Calculations on spinel MnRh2O4 (biaxial ε_∥ = +2.4%, (001) plane) with PW91 yield a net moment of 0.0 μB/atom. Calculations on cobalt silicide (Co2Si) in P-62m (under an applied pressure of 5 GPa) with DFT (PBEsol) yield a net moment of 0.5 μB/atom. With DFT (PBEsol), we obtain for fct FePt (under an applied pressure of 1.5 GPa) a net moment of 1.6 μB/atom. Measurements on FePt (P4/mmm) at ambient pressure find a net moment of 1.7 μB/atom. Calculations on intermetallic W2MnFe in P4/mmm with DFT-LDA yield a net moment of 0.5 μB/atom. Calculations on cubic V4GaS8 with DFT (PBEsol) yield a net moment of 0.3 μB/atom. As measured, it has a saturation moment per atom of 0.062 μB. With DFT (PBE), we obtain for manganese zirconium oxide (MnZrO3) in R-3 a net moment of 0.0 μB/atom. Calculations on σ-Ni2P2O7 with PBE+U (remark: not the ground state) yield a net moment of 0.4 μB/atom. With DFT (PBE), we obtain for Fe3PtNi3 in R3m (-2.4% biaxial strain in the (0001) plane) a net moment of 1.4 μB/atom. With DFT (PBE), we obtain for Mo3Fe3Al2C2 in P-4m2 (at 4 GPa) a net moment of 0.5 μB/atom. Calculations on intermetallic Co2Rh in P-3m1 with LDA (VWN) yield a net moment of 1.3 μB/atom. With vdW-DF2, we obtain for intermetallic RhNiCu in P3m1 (in the CoNiCu lattice) a net moment of 0.3 μB/atom. With DFT (PBE), we obtain for Fe2Pt3Ni3 in Cmmm (at 20 GPa) a net moment of 1.2 μB/atom. Calculations on iron tantalum sulfide (FeTaS4) in P-6m2 (+4.5% biaxial strain in (0001), no Poisson relaxation) with WC yield a net moment of 0.3 μB/atom. Calculations on CuCo3 in R-3m with PW91 yield a net moment of 1.2 μB/atom. Calculations on intermetallic Fe3MnPtNi in P4mm (biaxial ε_∥ = -2.25%, (001) plane) with DFT (PBEsol) (remark: doubtful) yield a net moment of 1.0 μB/atom. With DFT (PBEsol), we obtain for MnFePtNi in Pmmm a net moment of 0.0 μB/atom.